## copper molybdate (C2/c, No. 15)
LDA results
density of states within about 0.4 eV of the Fermi level: 0.560 states/eV per atom
spin polarisation near the Fermi level: -23.94 %
largest spin moment on one atom: 0.388 μB

## TaCo4Cu (F-43m), +4.5% biaxial strain in the (001) plane
PBEsol results
volume: 12 Å³/atom

## BaSb4O6 (P4/mmm)
WC results
volume: 16 Å³/atom

## AlSc6Zn5 (Cmmm, No. 65)
N12 results
density of states within about 0.4 eV of the Fermi level: 0.798 states/eV per atom

## AlCr2Ru3 (P4/mmm, No. 123)
PBEsol results
density of states within about 0.2 eV of the Fermi level: 0.912 states/eV per atom
spin polarisation near the Fermi level: 56.87 %
largest spin moment on one atom: 1.396 μB
magnetocrystalline anisotropy (positive for an easy axis): 0.021 meV/atom
magnetocrystalline anisotropy per volume (positive for an easy axis): 0.266 MJ/m³
orbital moment of the most magnetic element: 0.019 μB

## AgAu5Co (R3m, No. 160), antiferromagnetic order between adjacent (0001) planes
PBEsol results
density: 16.91 g/cm³
mean distance to the nearest neighbour: 2.758 Å

## Mg3MoN4 (Pmn21, No. 31), biaxially strained by +0.75% in the (010) plane
SevenNet-0 (machine-learned potential) results
volume: 13 Å³/atom

## Al3Mo2Nb4 (P-3m1, No. 164)
MS1 results
density of states within about 0.2 eV of the Fermi level: 0.776 states/eV per atom

## Cu2CdGeSe2Te2 (Fmm2), -2.4% uniaxial strain along [100]
r2SCAN results
density of states within about 0.2 eV of the Fermi level: 0.025 states/eV per atom
energy relative to the unstrained cell: 3.158 meV/atom
uniaxial stress, positive in tension: -1.611 GPa

## La2O6PbZr (R3, No. 146)
HSE06 results
calculated band gap: 4.2 eV

## Ba4Hf3O12Ru (P4/mmm, No. 123)
PBEsol results
remark: doubtful
volume: 14 Å³/atom

## Al3As8Ga3In2 (P3m1, No. 156), P3m1 ordering, 0% unlike pairs
HSE06 results
density: 4.803 g/cm³
mean distance to the nearest neighbour: 2.480 Å
lattice constant a: 4.076 Å
lattice constant c: 26.89 Å

## Bi2Cu3KRb2 (R-3m, No. 166)
vdW-DF3-opt2 results
volume: 30 Å³/atom

## Al8Cd (I4/mmm, No. 139)
r2SCAN results
remark: doubtful
density of states within about 0.2 eV of the Fermi level: 0.308 states/eV per atom

## tantalum disilicide (Pnma, No. 62), same cell size and shape as MoSi2
PBEsol results
density of states within about 0.4 eV of the Fermi level: 0.472 states/eV per atom

## AlO6ScZn3 (R3m, No. 160), 3 GPa
r2SCAN results
volume: 11 Å³/atom

## PtSe4Sn (Imma, No. 74)
r2SCAN results
lattice constant a: 7.503 Å
lattice constant b: 7.698 Å
lattice constant c: 10.63 Å
density: 6.814 g/cm³
mean distance to the nearest neighbour: 2.555 Å

## SSe2Zn3 (P3m1, No. 156)
HSE12 results
calculated band gap: 2.9 eV

## PdTa4 (I4/m, No. 87), 5 GPa
HSE06 results
calculated band gap: 0.0 eV

## As3Ga3In2Sb2 (R3m, No. 160)
PET-OMAD-S (machine-learned potential) results
formation energy: -0.2 eV/atom

## tungsten carbide (P4/nmm, No. 129), biaxially strained by +0.75% in the (100) plane
MN15-L results
density of states within about 0.2 eV of the Fermi level: 0.463 states/eV per atom
mean Fermi velocity: 7.409 10⁵ m/s

## Al2Ga5N7 (Imm2, No. 44), Imm2 ordering, 43% unlike pairs
PET-OMAD-S (machine-learned potential) results
energy relative to the Imm2 order with 29% unlike pairs: -1.631 meV/atom

## BiCoNb3 (P21/m, No. 11)
r2SCAN results
formation energy: 0.1 eV/atom

## CoGaLaSi (Cmcm, No. 63)
PBEsol results
remark: without LO-TO splitting
highest zone-center phonon: 323 cm-1

## copper selenite (P21/m, No. 11)
PBEsol results
formation energy: -0.6 eV/atom
experiment: CuSeO3 (orthorhombic, Pbca): formation enthalpy -431.5 kJ/mol, or -0.8944 eV/atom (298 K)

## zircon-type lutetium orthovanadate (I41/amd, No. 141)
DD-PBE0 results
calculated band gap: 4.9 eV
experiment: band gap 3.79 eV (normal-incidence reflectance maximum)

## C5SiTi4 (R3m, No. 160)
LAK results
calculated band gap: 0.0 eV

## GeHg8 (I4/mmm, No. 139), same cell size and shape as Au8Ge
PET-MAD-S 1.6 (machine-learned potential) results
elastic constant C44: 8.29 GPa
Poisson's ratio (Hill average): 0.472
longitudinal speed of sound in a polycrystal: 3.327 km/s
transverse speed of sound in a polycrystal: 0.765 km/s
elastic Debye temperature: 99.79 K

## AlAs2Ga (C2/m, No. 12)
PBEsol results
calculated smallest direct gap: 0.386 eV

## niobium ditelluride (Pa-3, No. 205)
optB88-vdW results
remark: doubtful: it includes the strain energy of another functional's geometry
formation energy: -0.1 eV/atom

## SrAuAl2Ge (I4mm)
r2SCAN results
density of states within about 0.2 eV of the Fermi level: 0.238 states/eV per atom

## NbPt4SSe9 (P3m1, No. 156)
HSE06 results
remark: doubtful: it includes the strain energy of another functional's geometry
formation energy: -0.6 eV/atom